Q: What does LDA give for the (100) surface plane of Zn5SSe2Te2 (I-4m2) (4.1 Å thick layer) (remark: doubtful: it includes the strain energy of another functional's geometry)?
A: The surface energy per unit area is 0.5 J m-2.

Task: estimate the PET-OMAD-S (machine-learned potential) result for Sr2Mg2GaSn (P2_1/m).
Answer: formation energy -0.5 eV per atom

Measurements on Po (R-3m) find a volume of 36.61 Å³/atom (diffraction).
Task: estimate the PET-MAD-S 1.6 (machine-learned potential) result for rhombohedral Po.
Answer: mean atomic volume 37 Å^3/atom

Q: What does optB86b-vdW give for MgP2 (Cmce)?
A: The theoretical maximum gap around the Fermi energy is 0.738 eV and the theoretical ε(lowest unoccupied) − ε(highest occupied) is 0.738 eV.

Q: What does GAM give for tetragonal Nb4N3?
A: The electronic density of states near the Fermi level (within about 0.4 eV) is 0.422 states/eV per atom.

Task: estimate the PBEsol result for Pd7Cu4In (P-1).
Answer: lowest optical phonon frequency at Γ (imaginary shown as negative) 71.61 cm^-1

Task: estimate the HSE06 result for a (001) film of Zn3In (about 8 Å thick, with Pb for the outermost In).
Answer: work function Φ 4.2 eV

Q: What does r2SCAN+D3(BJ)-ATM give for the (100) surface plane of Sc4Ga2O (I4/mmm) (10.4 Å thick layer)?
A: The theoretical band-gap energy is 0.0 eV.